Calculated properties

Ge1 Si1 Sn1 (P3m1) by r2SCAN (remark: doubtful) => electronic density of states near the Fermi level (within about 0.2 eV) 0.021 states/eV per atom
Ge1 Mg14 N12 Si1 (I222) by BLYP (remark: doubtful: it includes the strain energy of another functional's geometry) => enthalpy of formation -0.96 eV atom⁻¹
FeB-type TiSi(001) surface, 10.0 Å film by PBE => electronic density of states near the Fermi level (within about 0.2 eV) 0.872 states/eV per atom
Na4 O4 Pt1 (I4/m) by SevenNet-0 (machine-learned potential) => cell volume per atom 14.4 Å^3/atom
NiAg3, (111) film, about 9 Å thick, with Cd for the outermost Ag by LDA (VWN) => calculated band gap 0.00 eV
GeSe2 (I-42d), (110) surface, 12.9 Å film by PBE => calculated E$_g$^dir 1.461 eV; vs experiment: bulk GeSe2 (P21/c): band gap 2.74 eV (at an unstated temperature)
skippenite (Bi2Se2Te) (R-3m), sheet, 3 layers by PBE+D3(BJ) => mean NN distance 2.946 angstrom, vertical distance between the top and bottom atoms 26.63 angstrom, average interlayer spacing 9.675 angstrom
F2 N2 Si1 Zr1(010) surface (Fdd2), 9.8 Å film by HSE06@PBE => valence band maximum below the vacuum level 6.96 eV
ZrTiSiGe (P21/m) by PBE (remark: doubtful: it includes the strain energy of another functional's geometry) => enthalpy of formation -0.74 eV atom⁻¹
HfTiTe4 (P-3m1) by PBEsol => electronic density of states near the Fermi level (within about 0.4 eV) 0.384 states/eV per atom
Al1 B2 Ga1 N4 (Cm) by PBE (remark: doubtful: it includes the strain energy of another functional's geometry) => enthalpy of formation -0.63 eV atom⁻¹
In3GaSe3S (Pm), sheet, 1 layer by PBE+D3(BJ) => CBM effective mass 0.19 m_0